Calculated properties

crystal; symmetry; case; observed; method; result
phase II of silver hexacyanocobaltate; -; -; -; DFT (PBEsol); net magnetic moment 0.00 μB/atom
IrLi8O6; R-3, no. 148; -; -; DFT (r2SCAN); "mass that the first step takes up as O2 14.0 %; mass that the first step takes up as CO2 38.4 %"
TlHgN3O6; R3, no. 146; -; -; G0W0 with spin-orbit coupling; calculated band gap 3.35 eV
CdCuTlTe2; I-4m2, no. 119; -; -; r2SCAN+rVV10; "shear modulus 8.8 GPa; Young's modulus 24.2 GPa"
MnFeO4; I41md; transition: Curie; -; r2SCAN+U fit to orders; "Curie-Weiss temperature by the fit to orders 254 K; magnon bandwidth by the fit to orders 188 meV; spin-wave stiffness by the fit to orders 605 meV Å²"
Fe(OH)3; Cc; -; -; r2SCAN+rVV10; "largest atomic moment 3.89 μB; magnetisation 0.00 T; lead of parallel spins over the best other order -215 meV per magnetic atom"
AgSO3F; P21; -; -; DFT (r2SCAN); volume 14.1 Å³/atom
Bi2Sr4O; I4mm, no. 107; -; -; r2SCAN+rVV10; net magnetic moment 0.00 μB/atom
FeF2·2H2O; C2/m; -; -; r2SCAN+rVV10; formation energy -1.51 eV/atom
LiFe(CN2)2; Pnnm; element: Fe; -; r2SCAN, contact part; contact hyperfine field at Fe 24.4 T
CoK2F5; P4/mmm, no. 123; -; -; DFT (r2SCAN); "density 3.03 g/cm³; cohesive energy 4.02 eV/atom"
B2CS; I-42d; -; -; hybrid DFT (HSE06); calculated band gap 2.22 eV
RbXeF7; Cm; -; -; DFT (r2SCAN); formation energy -1.27 eV/atom
ZrBa2O4; I4/mmm, no. 139; -; -; diffusion Monte Carlo on cohesion (with LDA's fixed nodes, against r2SCAN+rVV10); correction by diffusion Monte Carlo to the cohesive energy -0.24 eV per atom
Cr2CuLiO4; P-3m1, no. 164; -; -; r2SCAN+U; volume 9.8 Å³/atom
CrVO4-type titanium(III) phosphate; Cmcm, no. 63; -; -; r2SCAN+rVV10; net magnetic moment 0.00 μB/atom
Cd2Pt2Eu; I4/mmm, no. 139; -; -; DFT (r2SCAN); "largest atomic moment 6.77 μB; magnetisation 0.74 T; size of the spin polarisation at Fermi level 45 %; lead of parallel spins over the best other order 2 meV per magnetic atom"
BePtZr; P-62m, no. 189; -; -; DFT (r2SCAN); net magnetic moment 0.00 μB/atom
HfPb2GeO6; Fm-3m, no. 225; -; -; DFT (r2SCAN); formation energy -2.15 eV/atom
BeCu2SiTe4; P-42m, no. 111; -; -; DFT (r2SCAN); net magnetic moment 0.00 μB/atom
VMgLiO4; Cmcm, no. 63; -; -; DFT (PBE); net magnetic moment 0.00 μB/atom
BaSi2B2O8; Pnma, no. 62; -; volume = 11.57 Å³/atom (diffraction); DFT (r2SCAN); volume 11.7 Å³/atom
Cu2ThN2; I41/amd; no spin; -; r2SCAN+rVV10; calculated band gap 0.11 eV
Al2Be3EuO7; Cm, no. 8; -; -; DFT (r2SCAN); volume 9.4 Å³/atom